First-principles data

r2SCAN+SOC predicts that LaYTl2Te4 [P2/m] has an electron effective mass m* of 0.65 m_e. DFT-PBEsol predicts that BaAgGa6 [P4/mmm] has an elastic constant C33 of 115.7 GPa, an elastic constant C44 of 36.37 GPa, a Poisson's ratio (Voigt–Reuss–Hill average) of 0.300, a v_L (polycrystal) of 3.861 km/s, a polycrystalline shear wave velocity of 2.065 km/s and an elastic-constant Debye temperature T_D of 251.0 K. DFT (r2SCAN) predicts that V2IrC [R3m] (+1% uniaxial strain along [11-20]) has an average volume per atom of 11.4 Å³ per atom. HSEsol predicts that NaScTe2 [No. 194] has a computed energy gap of 1.26 eV. Measurements on NaScTe2 (R-3m) find a band gap of 1.2 eV (powder, optical absorption).